At the GGA-PBE level, Ba2ZrSnO6 (Fm-3m) shows a ΔHf of -2.8 eV atom⁻¹.
According to MACE-MPA-0 (machine-learned potential), RuCoGeSi (P21) has a Hill-averaged shear modulus GH of 102.7 GPa and a polycrystalline Young's modulus (Hill) of 260.7 GPa.
According to GGA-PBE, a neutral tin vacancy (site 2 of 2) in Sn4Ge2HfSiO16 (Fmmm) (24-atom cell, from the pure elements) (remark: doubtful) has a defect formation enthalpy ΔHf of 10.9 eV.
At the r2SCAN meta-GGA level, the CuO(101) surface (P4_2/mmc) (10.1 Å film) (remark: doubtful: it includes the strain energy of another functional's geometry) shows a surface energy per unit area of 0.8 J/m2.
According to GGA-PBEsol, a film with its surfaces parallel to the (110) planes of TiO2 (about 10 Å thick) has a calculated energy band gap of 1.4 eV.
According to GGA-PBE, LiCu2P2 (I4/mmm) has a cell length a of 3.911 Å, a unit-cell edge length c of 9.557 Å, a ρ of 4.453 g/cm³, a nearest-neighbor distance averaged over all atoms of 2.399 Å and a separation of the closest pair of atoms of 2.159 Å. Measurements on it find a = 3.887, c = 9.55 Å (diffraction).
According to GGA-PBE, Ba6SiGeI4 (Fdd2) has a cell length a of 10.22 Å, a b of 14.26 Å, a unit-cell edge length c of 29.88 Å, a ρ of 4.371 g/cm³, a nearest-neighbor distance averaged over all atoms of 3.391 Å and a separation of the closest pair of atoms of 3.269 Å.
According to PET-OMat-S (machine-learned potential), a neutral silicon vacancy in ordered Sn0.25Ge0.625Si0.125 (R3m) (32-atom cell, from the pure elements) has a defect formation enthalpy ΔHf of 1.3 eV.
At the GGA-PBE level, the Mn3Ir(10-10) surface (P6_3/mmc) (8.8 Å film) (remark: doubtful) shows an electronic density of states near the Fermi level (within about 0.2 eV) of 0.994 states/eV per atom.
At the DFT-LDA level, a (010) film of InGaN2 (about 12 Å thick (on the ordered crystal's own axes), with Y for the outermost In) shows a CBM depth below vacuum of 2.6 eV.
According to LAK, Zn3Ag5 (Amm2) (remark: doubtful: it includes the strain energy of another functional's geometry) has a mixing energy relative to Zn and Ag in the P63/mmc structure of 34.49 meV atom⁻¹.
At the GGA-PBE level, bcc Nb shows a cell volume per atom of 18 Å^3/atom. Measurements on it find a volume of 18.07 Å³/atom (diffraction).
According to r2SCAN meta-GGA, the MgNi2Ga(110) surface (Fm-3m) (6.2 Å film) has a surface energy per unit area of 1.4 J/m2.
According to AM05, a neutral Si vacancy (site 1 of 2) in SiO2 (P21) (36-atom cell) has a net μ_spin per cell of 4 Bohr magnetons and a maximum site-projected spin moment of 0.918 Bohr magnetons.
According to GGA-PBEsol, the Rb2PtC2(11-20) surface (P-3m1) (11.0 Å film) (remark: doubtful: it includes the strain energy of another functional's geometry) has a surface energy per unit area of 0.3 J/m2.
According to GGA-PBEsol, CdHgSTe (R3m) has a ΔHf of -0.3 eV atom⁻¹.